Ag$_{2}$Te$_{4}$O$_{11}$ in P$\bar{1}$; HSE06; theoretical least direct gap: 3.04 eV; density: 6.60 g/cm³; energy above competing phases: 12 meV/atom
barium bismuth oxide Ba$_{5}$Bi$_{2}$O$_{2}$ in Pnma, (100)-oriented surface; r²SCAN; surface energy: 0.46 J/m2
terbium cobalt iodide Tb$_{7}$CoI$_{12}$ in R$\bar{3}$; r2SCAN+rVV10; formation energy: -1.42 eV/atom
magnesium beryllium nitride MgBe$_{2}$N$_{2}$ in P$\bar{3}$m1; DD-RSH-CAM; theoretical excess of the least direct gap over the band gap by DD-RSH-CAM: 1.05 eV
Cd2Si2As3P in C2; r2SCAN+rVV10; energy of the cheapest swap of two unlike atoms: 1.76 eV
LiErW2O8 in P2/c, (111) surface; r²SCAN; surface energy: 0.63 J/m2
scandium titanium tungsten boride Sc$_{8}$Ti$_{9}$WB$_{36}$ in R$\bar{3}$m; r²SCAN; volume: 9.1 Å³/atom
Ho-Ga compound HoGa$_{3}$ in P6$_{3}$/mmc; r2SCAN+rVV10; volume: 18.4 Å³/atom; vs observed: HoGa3 (Pm-3m): volume 18.87 Å³/atom (diffraction)
Cu$_{16}$Mg$_{8}$FeSn$_{7}$Te$_{32}$ in I$\bar{4}$2m; r2SCAN+rVV10; bulk modulus: 50 GPa
TiGe in Fm-3m; r²SCAN; formation energy: -0.54 eV/atom
Sc6Pt5 in Immm, (001) surface; r2SCAN+rVV10; surface energy: 1.46 J/m2
wurtz-kesterite Ag$_{2}$ZnSiS$_{4}$; an optimally tuned hybrid with spin-orbit coupling; theoretical band gap: 3.49 eV; vs observed: band gap 3.28 eV (monoclinic, direct)
bismuth iron aluminum oxide Bi$_{2}$FeAlO$_{6}$ in Pc; HSE06; theoretical least direct gap: 3.36 eV
Ag$_{2}$AlBS$_{4}$ in I$\bar{4}$; an optimally tuned hybrid (PBE-based, with a spin-orbit correction); theoretical excess of the least direct gap over the band gap, by the optimally tuned hybrid: 0.18 eV
monoclinic La$_{2}$Ti$_{2}$O$_{7}$, Cl at an interstitial site; the study of a defect (r2SCAN, against HSE06's band edges); defect's formation energy in mid-gap, under the growth that favours it: 3.94 eV; interstitial's formation energy in mid-gap, from its element: 2.74 eV
Mg2CdSe3 in P63mc, (10-10) surface; r2SCAN+rVV10; surface energy: 0.53 J/m2
rhombohedral Al$_{4}$C$_{3}$ in R$\bar{3}$m; the study of doping limits (r2SCAN, against HSE06's band edges); n-type doping limit below the conduction-band bottom: -0.16 eV; p-type doping limit above the valence-band top: 0.10 eV; higher doping limit: 0.10 eV
Sc-Ti-Co compound Sc$_{4}$TiCo$_{5}$ in P4/mmm; r2SCAN+rVV10; shear modulus: 73 GPa; Young's modulus: 180 GPa
ScMgIn in P63/mmc; r²SCAN; shear modulus: 39 GPa; Young's modulus: 97 GPa
strontium zinc silicide Sr$_{2}$ZnSi$_{3}$ in Fmmm; r²SCAN; formation energy: -0.51 eV/atom
magnesium molybdenum nitride Mg$_{3}$MoN$_{4}$ in Pmn2$_{1}$; an optimally tuned hybrid with spin-orbit coupling; theoretical band gap: 4.56 eV
scandium gallium antimonide Sc$_{5}$Ga$_{2}$Sb in I4/mcm, (105)-oriented surface; r2SCAN+rVV10; surface energy: 1.36 J/m2
CBrF$_{3}$ in Cmc2$_{1}$; r2SCAN+rVV10; density: 2.94 g/cm³; energy above competing phases: 88 meV/atom; cohesive energy: 3.81 eV/atom
MgSnAsP in I2$_{1}$2$_{1}$2$_{1}$, Ge substituting for As; the study of a defect in HSE06 (with r2SCAN+rVV10's lattice and size correction); defect's donor level by HSE06, below the conduction-band bottom: 1.45 eV; defect's acceptor level by HSE06, above the valence-band top: 0.80 eV; defect's deepest level by HSE06, from the nearer band edge: 0.80 eV
AgAlTe2 in I-42d; G₀W₀@r2SCAN; theoretical band gap by G0W0: 2.31 eV; vs observed: band gap 2.27 eV (300 K, room-temperature measurement quoted from Tell et al.)
Sr-Zn compound Sr$_{3}$Zn in P4/mmm; r2SCAN+rVV10; formation energy: -0.08 eV/atom
indium sulfide InS in Pnnm, Mg substituting for In; r2SCAN, against HSE06's band edges; defect's acceptor level, above the valence-band top: 0.72 eV; defect's deepest level, from the nearer band edge: 0.72 eV; peak of the defect's emission: 0.86 eV; defect's classical barrier to capture: 0.30 eV
Rb2Sc2B2TeO10 in P21/c; HSE06 with spin-orbit coupling; share of Rashba's pattern in the conduction edge's spins in HSE06: 0.00 %; valley splitting of the valence edge in HSE06: 0.000 meV; excess of the least direct gap over the band gap with spin-orbit coupling in HSE06: 0.11 eV
cesium silver niobium telluride Cs$_{2}$AgNbTe$_{4}$ in Fddd; r2SCAN+rVV10; formation energy: -0.82 eV/atom
Ag$_{2}$CdGeTe$_{3}$Se in P1, (101)-oriented surface; r²SCAN; surface energy: 0.26 J/m2
hafnium zirconium silicide Hf$_{3}$Zr$_{2}$Si$_{4}$ in P2$_{1}$/c, (102)-oriented surface; r²SCAN; surface energy: 2.05 J/m2
NdPt5 in P6/mmm; r²SCAN (remark: 4f moments left out); net magnetic moment: 0.00 μB/atom